First-principles data

| Compound | Space group | Method | Remark | Result | measured |
|---|---|---|---|---|---|
| SrHfZr2N4 | R3m | DFT-r2SCAN | - | V_zz at the Sr nucleus -13.2 ×10²¹ V/m²; EFG asymmetry parameter η at the Sr site 0.00; absolute value of the nuclear quadrupole coupling constant of strontium 97.3 MHz; highest Sr NQR frequency 16.2 MHz; V_zz at the Hf nucleus 7.66 ×10²¹ V/m²; EFG asymmetry parameter η at the Hf site 0.00 | - |
| SrAgAsO4 | Cmcm | DFT-r2SCAN | - | average electron effective mass 0.38 m0 | - |
| SrCaRh | Cmce | DFT-r2SCAN | - | magnetization 0.020 T; Fermi-level spin polarization -42 % | - |
| Nb4MoSe10 | R3m | r²SCAN+rVV10 | - | nearest-neighbour bond length d(Mo–Se) 2.56 Å; nearest-neighbour bond length d(Nb–Se) 2.60 Å | - |
| YCo2SnC | Cmcm | DFT-r2SCAN | - | mean Y Bader volume 14.5 Å^3; mean Co Bader volume 14.0 Å^3; mean Sn Bader volume 20.7 Å^3; mean C Bader volume 13.1 Å^3 | - |
| PrTiGe | P4/nmm | DFT-r2SCAN | 4f moments left out | volume dependence of the magnetic moment, ∂ln m/∂ln V 0.25; modulus of hydrostatic compression 72.3 GPa | - |
| Pt6Sn2B | C2/m | DFT-r2SCAN | - | plasma energy ħω_p 3.97 eV; root-mean-square Fermi velocity 5.98 ×10⁵ m/s; figure of merit ρ_0λ 19.7 ×10⁻¹⁶ Ω m²; minimum plasma frequency 3.07 eV; maximum plasma energy ħω_p 5.23 eV; ρ × λ (best axis) 12.7 ×10⁻¹⁶ Ω m² | - |
| AgBi2RuO8 | Cmmm | DFT-r2SCAN | - | Ru 4d orbital occupancy per atom 5.6; occupied Ru 4d band centre relative to E_F -4.10 eV; O 2p orbital occupancy per atom 4.9; occupied O 2p band centre relative to E_F -3.49 eV | - |
| BiMgO3 | R-3 | DFT-r2SCAN | - | avg. Bader charge (Bi) 2.28 e; avg. Bader charge (Mg) 1.75 e; avg. Bader charge (O) -1.34 e | - |
| Sr2FeN2 | P-1 | r²SCAN shifted to the HSE06 gap | - | 589 nm refractive index for polarization 43° off the c-axis 2.72; refractive index n at 32° from [100] (λ = 589 nm) 2.92; index of refraction at 589 nm along a principal axis tilted 11° from b 3.40 | - |
| Li4VCl6F | R3m | r²SCAN+U | - | m_h (∥ ab) 4.6 m0; hole effective mass along c 6.1 m0 | - |
| spinel CdCr2Se4 | Fd-3m | DFT-r2SCAN | - | T_Curie 169 K; mean-field ordering temperature 298 K; Weiss temperature θ_W 298 K; width of the magnon spectrum 78 meV; magnon stiffness 77 meV Å²; exchange stiffness constant 1.2 pJ/m | Curie temperature 129 K, Curie-Weiss temperature 210 K (spinel), spin stiffness 33.5 meV Å² (from 0.35 to 5 K, from the magnons' heat capacity, on a polycrystal) |
| Ba3Sb2O8 | R-3m | DFT-r2SCAN | - | DOS effective mass m_d* of the conduction band 0.44 m0; N_C (300 K) 7.2e+18 cm^-3; splitting between the lowest and second-lowest conduction bands 0.97 eV; m_h* 2.5 m0; effective hole mass for density of states calculations 3.2 m0; valence-band effective DOS at room temperature 1.4e+20 cm^-3 | - |
| BaInBi2 | P4/nmm | r²SCAN+rVV10 | - | V/N 34.8 Å^3/atom | - |
| Sc4MgPtCu2 | R-3m | DFT-r2SCAN | - | Sc 3d orbital occupancy per atom 2.0; occupied Sc 3d band centre relative to E_F -1.86 eV; Pt 5d orbital occupancy per atom 9.0; occupied Pt 5d band centre relative to E_F -4.05 eV; Cu 3d orbital occupancy per atom 9.7; occupied Cu 3d band centre relative to E_F -3.12 eV | - |
| Co3Ga4 | C2/m | DFT-r2SCAN | - | density of states at the Fermi level 0.24 per eV per atom | - |
| CuAuF5 | P-1 | r²SCAN shifted to the HSE06 gap | - | direct absorption onset at α = 1 μm⁻¹ 3.20 eV; calculated energy difference ΔE (absorption onset minus band gap) 0.02 eV; direct absorption onset at α = 10 μm⁻¹ 3.37 eV; direct optical absorption coefficient α at λ = 589 nm 0.00 per μm; ideal PCE at 0.5 μm absorber thickness (direct transitions only) 2.8 % | - |
| Rb3BaNi2F9 | P-3m1 | r²SCAN+U | - | average electron effective mass 18.00 m0 | - |
| K2Cu3As4O12 | C2/m | r²SCAN+U | - | V_zz at the K nucleus 1.69 ×10²¹ V/m²; EFG asymmetry parameter η at the K site 0.83; absolute value of the nuclear quadrupole coupling constant of potassium 2.46 MHz; highest K NQR frequency 1.37 MHz | - |
| CH3CsN2O | P212121 | r²SCAN+rVV10 | - | nearest-neighbour bond length d(N–H) 1.02 Å; nearest-neighbour bond length d(C–O) 1.28 Å; nearest-neighbour bond length d(Cs–O) 2.96 Å | - |
| YZn4 | I4/mmm | DFT-r2SCAN | - | partial DOS of Y 4d states at E_F per eV and Y atom 0.56; partial DOS of Zn 3d states at E_F per eV and Zn atom 0.006 | - |
| LaFe2As2 | I4/mmm | DFT-r2SCAN | - | nearest-neighbour bond length d(Fe–As) 2.42 Å; nearest-neighbour bond length d(La–As) 3.23 Å | - |
| La2ScMg | P4/mmm | DFT-r2SCAN | - | plasma energy ħω_p 3.43 eV; root-mean-square Fermi velocity 3.53 ×10⁵ m/s; figure of merit ρ_0λ 16.0 ×10⁻¹⁶ Ω m²; minimum plasma frequency 3.37 eV; maximum plasma energy ħω_p 3.53 eV; ρ × λ (best axis) 14.4 ×10⁻¹⁶ Ω m² | - |
| Ba4Pt | P2/m | r²SCAN+rVV10 | - | Fermi-level density of states g(E_F) in the presence of SOC 0.52 per eV per atom | - |